Calculated properties

[GFN1-xTB (tight binding)] 2H-SiGe: volume = 23.2 Å³ per atom
[PBE+U] trirutile Cr2WO6 in P42/mnm: net magnetic moment μ = 0.67 μ_B/atom
[PBE+D3(BJ)] laffittite (AgHgAsS3), +0.5% isotropic strain within the (001) plane: effective mass of electrons = 0.51 m_e
[PBE+D3(BJ)] spinel CdGa2O4 in Fd-3m, +1% biaxial strain in the (001) plane, other dimensions held: computed bandgap = 1.70 eV [lab value: unstrained CdGa2O4 (Fd-3m): band gap = 3.5 eV (powder, diffuse reflectance)]
[PBE+D3(BJ)] Mo2VReS8 in P-6m2, +1% biaxial strain in the (0001) plane: net magnetic moment μ = 0.11 μ_B/atom
[PBE0@PBE] HfGeO4 in P-4m2, 3 GPa: computed direct band gap = 3.540 eV
[DFT-PBE] TiTaRuCo in P4mm, +1% isotropic strain within the (110) plane: lattice constant a = 3.081 angstrom, unit-cell parameter c = 6.239 angstrom, calculated density = 10.90 g/cc, average nearest-neighbour interatomic distance = 2.638 angstrom, shortest Ta nearest-neighbour distance = 2.667 angstrom, longest center-to-vertex distance in the Ta coordination polyhedron = 3.202 angstrom
[DFT-PBEsol] Ga3Al3N4P2 in Cm, -2.4% isotropic strain within the (001) plane: lattice constant a = 11.98 angstrom, b lattice parameter = 3.283 angstrom, unit-cell parameter c = 8.285 angstrom, calculated density = 4.318 g/cc, average nearest-neighbour interatomic distance = 1.979 angstrom, shortest Al nearest-neighbour distance = 1.876 angstrom
[DFT (LDA)] Cu2O in Pn-3m: directional harmonic mean hole mass ⟨1/m_h*⟩⁻¹ = 0.427 m_e [lab value: hole mass = 0.58 m_e (cuprite)]
[PET-OMat-S (machine-learned potential)] Ge3Si in R3m, (0001)-plane biaxial strain: -2.25%, cell clamped out of plane: total energy per atom referenced to zero strain = 12.71 meV atom⁻¹, mean in-plane stress σ_∥ (positive = tensile) = -4.175 GPa
[DFT-PBEsol] Cu2CaSnSe4 in I-42m: calculated density = 4.944 g/cc, average nearest-neighbour interatomic distance = 2.492 angstrom, lattice constant a = 6.082 angstrom, unit-cell parameter c = 10.93 angstrom, ⟨d_NN⟩ (Ca site, 4-fold coordination) = 2.823 angstrom
[MACE-MPA-0 (machine-learned potential)] Mg2GeTiO6 in P4/mmm: volume = 10.8 Å³ per atom
[DFT-PBEsol] HgZnOSe in P3m1: calculated density = 7.959 g/cc, average nearest-neighbour interatomic distance = 2.234 angstrom, lattice constant a = 3.581 angstrom, unit-cell parameter c = 6.781 angstrom, ⟨d_NN⟩ (Se site, 4-fold coordination) = 2.598 angstrom
[PET-OMat-S (machine-learned potential)] Ti3MoAl8 in Imm2, -3% strain along [100], no Poisson relaxation: total energy per atom referenced to zero strain = 7.270 meV atom⁻¹, uniaxial normal stress (compression negative) = -5.160 GPa
[DFT-PBE] Co3Ag2B2 in Pbam: lattice constant a = 6.356 angstrom, b lattice parameter = 8.879 angstrom, unit-cell parameter c = 2.681 angstrom
[GW (G0W0@PBEsol)] AlNbO4 in P-4m2: computed direct band gap = 3.697 eV
[DFT-PBE] Cr2O3 in R-3c, at 7.5 GPa: highest spin magnetic moment among all atomic sites = 2.483 μ_B [lab value: Cr2O3 (R-3c) at ambient pressure: ordered moment = 2.8 μB (for Cr, 4.2 K)]
[PW91] TiMoN2 in P-3m1, 15 GPa (remark: doubtful): mean carrier speed at the Fermi energy = 3.482 10⁵ m/s
[GFN1-xTB (tight binding)] wurtzite AlAs in P63mc, -1.5% biaxial strain in the (0001) plane: volume = 21.2 Å³ per atom [lab value: unstrained AlAs (F-43m): volume = 22.67 Å³/atom (diffraction)]
[DFT-PBE] Sn2CGe in P3m1: electronic density of states near the Fermi level (within about 0.2 eV) = 0.224 states/eV per atom, mean carrier speed at the Fermi energy = 3.812 10⁵ m/s
[PET-OMat-S (machine-learned potential)] CdSnAs2 in R-3m: volume = 23.5 Å³ per atom
[DFT-PBE] ScGa3O6 in Cm: effective mass of electrons = 0.30 m_e
[DFT-PBE] D022 TaAl3 in I4/mmm, +1% uniaxial strain along [001]: lowest zone-centre optic mode frequency (negative when imaginary) = 152.5 1/cm
[PET-OMat-S (machine-learned potential)] InB4N4P in R3m (remark: without LO-TO splitting): highest Γ-point phonon frequency = 1265 1/cm
[DFT-PBE] TiSi2-type TiGe2, [010]–[001] shear strain: +3.6%: electronic density of states near the Fermi level (within about 0.2 eV) = 0.358 states/eV per atom
[DFT-PBE] HfZrTaN3 in P-3m1: volume = 11.5 Å³ per atom
[DFT-r2SCAN] ScAl2N3 in Cm: computed direct band gap = 4.067 eV
[DFT-PBE] Cs2GeCl6 in Fm-3m, -1.5% isotropic strain within the (001) plane: total energy per atom referenced to zero strain = 0.841 meV atom⁻¹, mean in-plane stress σ_∥ (positive = tensile) = -0.277 GPa
[DFT-PBE] LuScSi2O7 in C2, -2.25% strain along [100], no Poisson relaxation: average nearest-neighbour interatomic distance = 1.726 angstrom, shortest Lu nearest-neighbour distance = 2.162 angstrom, longest center-to-vertex distance in the Lu coordination polyhedron = 2.283 angstrom
[DFT (LDA)] Sb4SeTe5 in R-3m, -0.75% biaxial strain in the (001) plane: total energy per atom referenced to zero strain = 0.883 meV atom⁻¹, mean in-plane stress σ_∥ (positive = tensile) = -0.616 GPa
[MACE-MPA-0 (machine-learned potential)] MnZnSe2 in P3m1, -0.8% isotropic strain within the (11-20) plane: total energy per atom referenced to zero strain = 0.704 meV atom⁻¹, mean in-plane stress σ_∥ (positive = tensile) = -0.559 GPa
[GW (G0W0@PBEsol)] Cu2InGaO4 in P-3m1: computed bandgap = 1.65 eV